Calculated properties

Task: estimate the LAK result for SnPbSb2O4Cl2 [Amm2].
Answer: average volume per atom 19.6 A^3/atom

Task: estimate the DFT-HSE06 result for rock salt InSe.
Answer: average volume per atom 25.1 A^3/atom

Experiment gives MoO2 (P21/c) a volume of 10.96 Å³/atom (diffraction).
Task: estimate the rev-vdW-DF2 result for MoO2 [R3m].
Answer: average volume per atom 11.4 A^3/atom

Q: What does MACE-MPA-0 (machine-learned potential) give for EuZnGe [P63/mmc]?
A: The average volume per atom is 23.0 A^3/atom.

Task: estimate the DFT-PBEsol result for Sc2MnFeCoAl [P2/m] (superlattice period 2 + 2).
Answer: average volume per atom 14.2 A^3/atom

Q: What does DFT-PBEsol give for MnMoCo2Ni4 [P4/mmm] (superlattice period 1 + 1)?
A: The average volume per atom is 11.0 A^3/atom.

Q: What does DFT-PBEsol give for MnVFeSi [F-43m] (1 + 1 superlattice) (remark: not the ground state)?
A: The average volume per atom is 11.5 A^3/atom.

In experiments on YNi (Pnma), the volume is 20.34 Å³/atom (diffraction).
Task: estimate the DFT-HSE06 result for YNi [P63/mmc].
Answer: average volume per atom 20.8 A^3/atom

Task: estimate the MACE-MPA-0 (machine-learned potential) result for Ti8CoIr [P21/m] (superlattice period 2 + 2).
Answer: average volume per atom 15.7 A^3/atom

Task: estimate the DFT-r2SCAN result for NaLiSc2S4 [P3m1] (3 + 3 superlattice).
Answer: average volume per atom 19.3 A^3/atom

Q: What does DFT-PBEsol give for MgPb2SnSe2S2 [Cm] (superlattice period 1 + 1)?
A: The average volume per atom is 24.5 A^3/atom.

Q: What does DFT-r2SCAN give for CdHgTe2 [P4/mmm] (superlattice period 1 + 1)?
A: The average volume per atom is 28.3 A^3/atom.

Task: estimate the PET-MAD-S 1.6 (machine-learned potential) result for In2Se2TeS [C2/m] (superlattice period 2 + 2).
Answer: average volume per atom 26.9 A^3/atom

Task: estimate the DFT-r2SCAN result for BaGaSnH [P3m1].
Answer: average volume per atom 24.2 A^3/atom

Task: estimate the SevenNet-l3i5 (machine-learned potential) result for Ti2Ta2GeSi [P4mm].
Answer: average volume per atom 15.9 A^3/atom

Q: What does DFT-PBEsol give for TaFe4Zn [F-43m]?
A: The average volume per atom is 12.1 A^3/atom.

Q: What does mBEEF give for TaMoRu2Si2 [Pmm2] (superlattice period 1 + 1)?
A: The average volume per atom is 14.0 A^3/atom.

Q: What does DFT-PBEsol give for BaAgS2 [Cmcm]?
A: The average volume per atom is 25.3 A^3/atom.

Task: estimate the DFT-PBEsol result for Ag2AlInSe4 [Pm] (1 + 1 superlattice).
Answer: average volume per atom 25.9 A^3/atom

Task: estimate the vdW-DF3-opt1 result for ZrTaV4 [F-43m] (superlattice period 1 + 1).
Answer: average volume per atom 15.3 A^3/atom

Measurements on VPd2 (Immm) find a volume of 14.18 Å³/atom (diffraction).
Q: What does DFT-r2SCAN give for VPd2 [Immm]?
A: The average volume per atom is 14.2 A^3/atom.

Q: What does PET-OMat-S (machine-learned potential) give for MoCoRhGa [P4/nmm] (1 + 1 superlattice)?
A: The average volume per atom is 13.6 A^3/atom.

Task: estimate the DFT-PBEsol result for AgIn [Pnma].
Answer: average volume per atom 20.2 A^3/atom

Task: estimate the HSE12s result for PtAlIn [P4/nmm] (1 + 1 superlattice).
Answer: average volume per atom 19.4 A^3/atom